First-principles data

compound  symmetry  system  functional  remark  result  lab value
AsCa2Cs2P  P2_1/m  -  PBEsol  -  volume 34.7 Å³/atom  -
A15 Fe  Pm-3n  -  PBEsol+SOC  -  computed band gap 0.00 eV  Fe (Im-3m): band gap 0 eV (a metal, no gap)
SO3  P21/c  +1% biaxial strain in the (001) plane  PET-OMat-S+D3(BJ) (machine-learned potential)  -  volume 13.8 Å³/atom  unstrained SO3 (P21/c): volume 13.78 Å³/atom (diffraction)
1T-PtTe2  -  biaxially strained by +2% in the (0001) plane, cell otherwise fixed  r²SCAN  -  density of states within about 0.2 eV of the Fermi level 0.396 states/eV per atom; mean Fermi velocity 4.777 10⁵ m/s; energy relative to the unstrained cell 12.13 meV/atom; mean in-plane stress, positive in tension 3.627 GPa  -
ordered SrMg0.5Cd1.5  Cm  same cell size and shape as Sr2MgAl3  HSE06  -  density of states within about 0.2 eV of the Fermi level 0.576 states/eV per atom  -
MnNb5Pt4  P4/mmm  -  HSE06  doubtful  density of states within about 0.2 eV of the Fermi level 0.510 states/eV per atom  -
Al2B3In2N7  Imm2  -  HSE06  -  computed band gap 2.86 eV  -
MgPbS2  Pmmn  -  TASK  -  electron effective mass 0.45 m_e  -
Ga2S3  Cm  -  PBEsol  doubtful  hole mass (harmonic mean over directions) 1.035 m_e  -
NbO16Sc4Ta3  C2  -  PBEsol  -  formation energy -3.25 eV/atom  -
HfNbTe8Zr2  P2/m  -  rVV10  -  bulk modulus 31 GPa  -
Pt4GeTe5  R-3m  -  rMS-RPBEl  -  density of states within about 0.2 eV of the Fermi level 0.453 states/eV per atom  -
Al5Cu3Pt2  P4/mmm  -  HSE12s  -  density of states within about 0.2 eV of the Fermi level 0.215 states/eV per atom  -
BeMnSe2  I-42d  -  PBEsol  -  magnetic moment 0.00 μB/atom  -
Fe3Ir2Ni6Pd  Pmm2  -  MACE-MPA-0 (machine-learned potential)  -  bulk modulus 214 GPa  -
As2GaIn3Sb2  Pmm2  uniaxial strain ε = -1% along [010]  PBEsol  -  volume 29.6 Å³/atom  -